First-principles data

Task: estimate the PW91 result for PbAuLiN2 [P-4m2, #115].
Answer: density of states within about 0.2 eV of the Fermi level 0.295 states/eV per atom

Task: estimate the LDA result for HfPbNAs [P3m1, #156].
Answer: density of states within about 0.2 eV of the Fermi level 0.375 states/eV per atom and mean Fermi velocity 7.593 10⁵ m/s

Task: estimate the PBE result for HfTiSi2 [P21/m] (+3% biaxial strain in the (100) plane).
Answer: density of states within about 0.2 eV of the Fermi level 0.301 states/eV per atom, energy relative to the unstrained cell 25.03 meV/atom and mean in-plane stress, positive in tension 8.026 GPa

Experimentally, Al2Sc (Fd-3m) at ambient pressure has a melting point of 1693 K.
Task: estimate the PBEsol result for C15 Al2Sc (under 6 GPa pressure).
Answer: density of states within about 0.2 eV of the Fermi level 0.592 states/eV per atom and melting point 1932 K

Q: What does WC give for B2 MnV (remark: doubtful)?
A: The density of states within about 0.2 eV of the Fermi level is 0.360 states/eV per atom.

Q: What does LDA give for Fe3Co2Ni [Cmmm]?
A: The density of states within about 0.2 eV of the Fermi level is 0.902 states/eV per atom, the spin polarisation near the Fermi level is -71.99 % and the largest spin moment on one atom is 2.796 μB.

Q: What does PW91 give for Fe2Mn [Fmmm, #69] (shear strain of +1.5% between the [001] and [100] directions)?
A: The density of states within about 0.2 eV of the Fermi level is 1.087 states/eV per atom, the mean Fermi velocity is 3.005 10⁵ m/s, the spin polarisation near the Fermi level is 51.67 %, the largest spin moment on one atom is 2.281 μB, the energy relative to the unstrained cell is 1.321 meV/atom and the shear stress is 2.015 GPa.

Task: estimate the PBE+D3(BJ) result for SnSSe [P-6m2, #187] (in the unit cell of TiSSe).
Answer: density of states within about 0.2 eV of the Fermi level 0.430 states/eV per atom

In experiments on Ni (Fm-3m), the ordered moment is 0.6 μB (fcc, for Ni, 0 K, neutron diffraction).
Q: What does LDA give for fcc Ni?
A: The density of states within about 0.2 eV of the Fermi level is 1.626 states/eV per atom, the mean Fermi velocity is 2.918 10⁵ m/s, the spin polarisation near the Fermi level is -78.19 % and the largest spin moment on one atom is 0.611 μB.

Task: estimate the PBE result for Ti2Hf3N5 [C2/m, #12] (under biaxial strain of +1.5% in the (100) plane).
Answer: density of states within about 0.2 eV of the Fermi level 0.396 states/eV per atom, energy relative to the unstrained cell 7.101 meV/atom and mean in-plane stress, positive in tension 6.808 GPa

Q: What does LDA give for Tl2MgC2 [P-3m1, #164]?
A: The density of states within about 0.2 eV of the Fermi level is 0.414 states/eV per atom.

Q: What does PBE give for full-Heusler MnNi2Sb?
A: The density of states within about 0.2 eV of the Fermi level is 0.583 states/eV per atom, the mean Fermi velocity is 4.323 10⁵ m/s, the spin polarisation near the Fermi level is -11.84 %, the elastic constant C11 is 136.6 GPa, the elastic constant C12 is 138.4 GPa and the elastic constant C44 is 70.39 GPa.